Simulation summary

When FeCoNi2B2 (Fmm2) is calculated with PBEsol, the volume is 9 Å³ per atom. When tetragonal Ba$_{2}$YCu$_{3}$O$_{8}$ (P4/mmm, #123) (at 4 GPa) is calculated with r²SCAN, the volume is 12 Å³ per atom. When cubic GeTe (Fm-3m) is calculated with PBEsol, the volume is 26 Å³ per atom. Experiment gives it a volume of 27.16 Å³/atom (diffraction). When hexagonal NbW$_{4}$MoC$_{6}$ (P-6m2, #187) is calculated with PBE, the volume is 11 Å³ per atom. We ran PBEsol on Hf5NbC4 (P-3m1) and found that its volume is 15 Å³ per atom. When trigonal Y$_{3}$C$_{2}$Br (P-3m1, #164) (-0.75% biaxial strain in the (0001) plane) is calculated with PET-OMat-S (machine-learned potential), the volume is 20 Å³ per atom. When monoclinic Zr$_{3}$Ge$_{3}$N$_{8}$ (C2, #5) (+0.5% biaxial strain in the (100) plane) is calculated with r²SCAN, the volume is 13 Å³ per atom. We ran MACE-MPA-0 (machine-learned potential) on Ti3TaSi4 (Pmmm) (-3.6% uniaxial strain along [001]) and found that its volume is 15 Å³ per atom. We ran r²SCAN on trigonal Ru$_{2}$PtAg (P3m1, #156) (-1.5% biaxial strain in the (0001) plane) and found that its volume is 15 Å³ per atom. We ran LDA on beta-Si$_{3}$N$_{4}$ (P6$_{3}$/m, #176) and found that its volume is 10 Å³ per atom. Experimentally, Si3N4 (P63/m) has a volume of 10.39 Å³/atom (150 K, diffraction). When AlN (F-43m) is calculated with LDA, the volume is 10 Å³ per atom. In experiments on AlN (P63mc), the volume is 10.43 Å³/atom (diffraction). We ran r²SCAN+D3(BJ) on cubic antiperovskite Ba$_{3}$NAs and found that its volume is 32 Å³ per atom. We ran MACE-MPA-0 (machine-learned potential) on YSc2AlN4 (P4mm) and found that its volume is 12 Å³ per atom. We ran MACE-MPA-0 (machine-learned potential) on FeIr6Co (P4/mmm) (remark: not the ground state) and found that its volume is 14 Å³ per atom. When tetragonal PbZnSnSe$_{4}$ (I-4, #82) is calculated with r²SCAN+rVV10, the volume is 31 Å³ per atom. We ran MACE-MPA-0+D3(BJ) (machine-learned potential) on half-Heusler LuNiBi (F-43m, #216) and found that its volume is 21 Å³ per atom. When trigonal In$_{2}$GaP$_{2}$As (P3m1, #156) is calculated with PBEsol, the volume is 25 Å³ per atom. We ran EAM (force field) on orthorhombic AuCuAl$_{4}$ (Cccm, #66) and found that its volume is 17 Å³ per atom. We ran MACE-MPA-0 (machine-learned potential) on trigonal RuNi$_{2}$Si$_{6}$ (P-3m1, #164) and found that its volume is 14 Å³ per atom. When tetragonal Ga$_{4}$P$_{2}$AsSb (P-42m, #111) is calculated with SevenNet-0 (machine-learned potential), the volume is 23 Å³ per atom. We ran rigid-ion Morse (force field) on tausonite (SrTiO$_{3}$) (-2.4% uniaxial strain along [111]) and found that its volume is 12 Å³ per atom. In experiments on unstrained SrTiO3 (Pm-3m), the volume is 11.91 Å³/atom (diffraction). We ran PBE on cubic ZrN and found that its volume is 12 Å³ per atom. When it is measured, the volume is 11.99 Å³/atom (diffraction). When Zn2SnGeO6 (R3) (+3% biaxial strain in the (10-10) plane) is calculated with PBE, the volume is 11 Å³ per atom. We ran PBE on monoclinic In$_{2}$GaAl$_{2}$P$_{5}$ (Cm, #8) and found that its volume is 23 Å³ per atom.